Computed values

When a neutral zirconium monovacancy (V_Zr) (next to 2 S and 4 Se) in S3 Se5 Sn2 Zr2 (space group P1, #1) (24-atom simulation cell, with respect to the elemental phases) is calculated with DFT (LDA) (remark: doubtful: it includes the strain energy of another functional's geometry), the formation energy is 7.03 eV.

We ran DFT-PBEsol on the (100) surface of zirconium titanate (ZrTiO4) (space group Pmn21, #31) (film thickness 3.9 Å) and found that its electron affinity is 3.37 eV.

When a neutral oxygen monovacancy (V_O) (next to 1 Sb and 1 Ta) in K3 O9 Sb2 Ta1 (space group P-3m1, #164) (30-atom simulation cell, with respect to the elemental phases) is calculated with DFT (LDA), the formation energy is 3.75 eV.

We ran HSE06@PBE on Al3 Ga1 O8 Zn2 (space group P1, #1) and found that its calculated widest gap near the Fermi level is 4.286 eV and its calculated gap between filled and empty levels is 4.286 eV.

When a freestanding sheet of 3R-tungsten disulphide (1L nanosheet) is calculated with rVV10, the calculated smallest direct gap is 1.944 eV. Measurements on bulk WS2 (3R, R3m) find a smallest direct gap of 2.06 eV (77 K, A exciton transition energy, exciton binding not added).

When Fe1 Hf2 Sc3 Te2 Zr1 (space group Amm2, #38) is calculated with DFT-PBE, the formation energy is -0.56 eV per atom.

We ran DFT-PBE on a silver-on-nickel substitution (Ag_Ni) in Fe1 Ni4 (space group C2/m, #12) (1/24 substitution) and found that its substitution energy is 1.15 eV.

We ran PET-OMat-S (machine-learned potential) on the (110) surface of L10 CoPt (space group P4/mmm) (11.4 Å film) and found that its surface energy is 2.17 J/m².

We ran HSE06+D3(BJ)-ATM on LiAsSe2 (space group C2/m) and found that its calculated widest gap near the Fermi level is 0.800 eV and its calculated gap between filled and empty levels is 0.800 eV. Experiment gives LiAsSe2 (Cc) a band gap of 1.06 eV (powder).

When Pd1 Si2 Ti1 (space group P21/m, #11) is calculated with PET-MAD-S 1.6 (machine-learned potential), the bulk modulus is 124 GPa.

When Bi2 Fe2 O12 Pb2 Ti1 Zr1 (space group C2, #5) is calculated with BLYP (remark: not the ground state), the net magnetic moment is 0.50 μB per atom.

We ran HSE06@PBE on the (100) surface of Al4 As5 Ga1 (space group Imm2, #44) (film thickness 8.0 Å) and found that its calculated band gap is 1.78 eV.

We ran DFT-PBE on the (010) surface of Si4 Ta1 W1 (space group Cmmm, #65) (film thickness 8.0 Å) (remark: doubtful: it includes the strain energy of another functional's geometry) and found that its surface energy is 2.22 J/m².

We ran GFN1-xTB (tight binding) on Al2 Ga1 In9 N12 (space group P31m, #157) and found that its shear modulus (Hill average) is 30.68 GPa, its Young's modulus (Hill average) is 81.71 GPa, its highest zone-centre vibration of the computed cell is 496.3 cm⁻¹ and its energy of mixing from In3AlN4 and In3GaN4 in the P3m1 structure is -7.632 meV/atom.

When a sheet of PtPBr (space group P3m1) (3 layers) is calculated with PBE+D3(BJ), the cleavage energy is 0.41 J/m².

When a chlorine-on-sulfur substitution (Cl_S) (next to 3 Ti) in S4 Sn1 Ti1 (space group P-3m1, #164) (1/16 substitution) is calculated with PBE+D3(BJ), the lattice constant a is 3.533 Å, the lattice constant c is 11.40 Å, the mean distance from the doped site to its 3 nearest neighbours is 2.579 Å and the change in volume per atom is 0.521 %.